Calculated properties

We ran vdW-DF3-opt2 on aluminium bromide (AlBr3) (space group P21/c) and found that its volume is 32 Å³ per atom. Experimentally, AlBr3 (P21/c) has a volume of 34.16 Å³/atom (293 K, diffraction).

We ran r2SCAN on tellurantimony (antimony tritelluride) and found that its cohesive energy is 2.50 eV per atom. Measurements on it find a cohesive energy of 2.53 eV per atom (heats of formation).

When YFe3 (space group R-3m) is calculated with B3LYP, the formation energy is 0.0 eV per atom.

We ran r2SCANh on bismuth copper selenium oxide (BiCuOSe) (space group P4/nmm) and found that its calculated band gap is 1.1 eV. In the lab, BiCuOSe (P4/nmm) shows a band gap of 0.8 eV (ZrCuSiAs type).

We ran B3LYP on rocksalt lead(II) telluride (space group Fm-3m) (remark: negative for an imaginary frequency, so the structure is unstable in this method) and found that its TO phonon at Γ is -46.7 cm⁻¹. Experiment gives it a zone-centre TO phonon of 32 cm⁻¹.

When rocksalt europium(II) telluride is calculated with LDA (remark: the same as without the splitting, since it is a metal in LDA), the highest phonon at Γ with LO-TO splitting is 131 cm⁻¹. As measured, EuTe (phase not stated) has a zone-centre LO phonon of 145 cm⁻¹ (1.8 K, resonant Raman scattering).

When kotoite-type trimagnesium diborate is calculated with HSEsol, the formation energy is -2.8 eV per atom.

When rock-salt YbS (space group Fm-3m) is calculated with PBEsol, the formation energy is -2.2 eV per atom. In experiments on it, the formation enthalpy is -97.9 kcal/mol (298 K).

We ran PBEsol on A15 Mo3Ga and found that its formation energy is -0.2 eV per atom. Measurements on it find a formation enthalpy of -66.4 kJ/mol (powder, high-temperature direct synthesis calorimetry).

When NaCaB5O6(OH)6·5H2O (space group P-1) is calculated with AM05, the isotropic shear modulus is 20.9 GPa, the isotropic Young's modulus is 52.5 GPa, the isotropic Poisson's ratio is 0.256, the elastic constant C11 is 78.9 GPa, the elastic constant C12 is 14.9 GPa and the elastic constant C13 is 16.8 GPa.

We ran B3LYP on ScPd (space group Pm-3m) and found that its formation energy is -1.1 eV per atom. Measurements on ScPd (Pm-3m) find a formation enthalpy of -179 kJ/mol.

We ran RPBE on B2 YCu and found that its lattice constant a is 3.522 Å. Experiment gives YCu (Pm-3m) a = 3.477 Å (CsCl type).

We ran r2SCAN-L on AgBiP2S6 (space group P-1) and found that its volume is 23 Å³ per atom. As measured, it has a volume of 21.67 Å³/atom (293 K, diffraction).

We ran QSGW with the vertex on monoclinic gallium(II) telluride (r2SCAN+rVV10 optimized structure) and found that its calculated band gap is 2.0 eV. Measurements on it find a band gap of 1.66 eV (monoclinic layered, photoluminescence).

When D022 NbAl3 (space group I4/mmm) is calculated with r2SCAN, the cohesive energy is 4.79 eV per atom.

We ran MS2 on α-quartz-type gallium orthoarsenate (space group P3121) and found that its volume is 14 Å³ per atom. In the lab, it shows a volume of 13.61 Å³/atom (173 K, diffraction).